First-principles data

With DFT-PBE, we obtain for w-boron nitride (biaxial ε$_{∥}$ = +1.5%, (0001) plane) a V/N of 6 Å3/atom. When unstrained BN (F-43m) is measured, the volume is 5.91 Å³/atom (diffraction).
Calculations on rock-salt indium(II) telluride with PET-OMat-S (machine-learned potential) yield a V/N of 31 Å3/atom. Measurements on it find a volume of 29.22 Å³/atom (diffraction).
Calculations on tetragonal Pb$_{2}$HfTiO$_{6}$ (I4/m) (biaxial ε$_{∥}$ = -0.75%, (001) plane) with DFT-PBE yield a V/N of 13 Å3/atom.
With MS2, we obtain for monoclinic K$_{2}$Y$_{2}$S$_{3}$O (Pm) a V/N of 24 Å3/atom.